SnBeLi2Se4 (I-4, No. 82), at 1 GPa by rev-vdW-DF2 -> directional harmonic mean hole mass ⟨1/mh*⟩⁻¹ 0.517 m0
CsPbBr3 (cesium lead tribromide) (Cmcm, No. 63), under uniaxial strain of -2% in the [100] direction by N12 -> average volume per atom 39.1 Å3/atom; vs experimental value: unstrained CsPbBr3 (Pnma): volume 39.83 Å³/atom (diffraction)
Rh7Ti (Fm-3m, No. 225), (110)-plane biaxial strain: +1% by HSE06 -> calculated band gap 0.00 eV
TiHfSi2O8 (I-4m2, No. 119), cell parameters taken from HfSnSi2O8 by LAK -> calculated band gap 2.76 eV
Ca3V2O8 (C2) by PET-OMAD-S (machine-learned potential) (remark: doubtful; without LO-TO splitting) -> maximum zone-center phonon frequency (no LO-TO splitting) 912 1/cm
Al2InNAs2 (P3m1, No. 156) by PBEsol -> density of states within about 0.4 eV of the Fermi energy 0.163 states/eV per atom
In2V3TiC2 (P3m1, No. 156) by HSE06 -> calculated band gap 0.00 eV
Ga3W2Ti (Cmmm, No. 65) by r²SCAN+D3(BJ) -> calculated band gap 0.00 eV
Mn3Al3SiGe2 (Aem2) by HSE06 -> energy per atom referenced to the Fmm2 atomic arrangement -2.289 meV/atom
RuPd3GeSi3 (R3) by PBEsol -> density of states within about 0.2 eV of the Fermi energy 0.434 states/eV per atom
NbScF8 (Amm2, No. 38) by HSE06 -> calculated band gap 6.14 eV
TaPt2Pd (Pmmn) by LAK -> density of states within about 0.2 eV of the Fermi energy 0.383 states/eV per atom
Sn2Ru (I4/mcm, No. 140), under uniaxial strain of -2.4% in the [100] direction by r²SCAN -> unit-cell parameter c 5.817 Å, calculated density 9.641 g cm⁻³, average distance from each atom to its closest neighbor 2.770 Å, distance from ruthenium to the closest atom in its first coordination shell 2.770 Å, longest Ru–neighbour distance in the first coordination sphere 2.908 Å, mean transverse strain ε_trans 0.731 %; vs experimental value: unstrained Sn2Ru (I4/mcm): a = 6.389, c = 5.693 Å (diffraction)
AmO2 (Fm-3m) by r²SCAN -> average volume per atom 12.9 Å3/atom; vs experimental value: volume 12.95 Å³/atom (diffraction)
LiC2Se2 (C2/m, No. 12) by r²SCAN0 -> average volume per atom 21.1 Å3/atom
AlF2Br (C2/m, No. 12) by rev-vdW-DF2 -> calculated min. direct gap 4.256 eV
Co3Ag4Cu (P2/m), +1% biaxial strain in the (001) plane by PBEsol -> density of states within about 0.2 eV of the Fermi energy 0.928 states/eV per atom, spin polarisation near the Fermi level -64.10 %, maximum site-projected spin moment 1.772 μ_B, strain energy 2.200 meV/atom, direction-averaged in-plane stress σip (positive for tension) 2.492 GPa
Cu3Ta (Fm-3m, No. 225) by r²SCAN+SOC -> density of states within about 0.2 eV of the Fermi energy 0.363 states/eV per atom, avg. Fermi velocity vF 4.400 10⁵ m/s
Pb4CdTe5 (Immm) by GFN1-xTB (tight binding) -> G_Hill 31.58 GPa, Hill-averaged Young's modulus 83.21 GPa, Poisson's ratio (Voigt–Reuss–Hill average) 0.318, longitudinal acoustic velocity (polycrystalline average) 3.679 km s⁻¹, speed of sound (shear waves, polycrystal) 1.902 km s⁻¹, Debye temperature from elastic constants 203.9 K
Sn8AuNi (C222, No. 21), (001)-plane biaxial strain: -2% by r²SCAN -> unit cell dimension a 6.315 Å, lattice parameter b 11.33 Å, unit-cell parameter c 6.543 Å, calculated density 8.553 g cm⁻³, average distance from each atom to its closest neighbor 2.712 Å, distance from tin to the closest atom in its first coordination shell 2.673 Å
CrCo6Sn (P4/mmm) by PET-OMat-S (machine-learned potential) -> lowest ω_opt(Γ) (< 0 if imaginary) 118.2 1/cm
C20H10N4S2 (P-1, No. 2) by PET-OMat-S+D3(BJ) (machine-learned potential) -> lowest ω_opt(Γ) (< 0 if imaginary) 27.63 1/cm
SnY2Te4 (P-1, No. 2), P-1 ordering by PBEsol -> electron effective mass m* 0.43 m0
TiMoZrHfO8 (P222, No. 16), under uniaxial strain of -0.8% in the [010] direction by r²SCAN -> average volume per atom 10.6 Å3/atom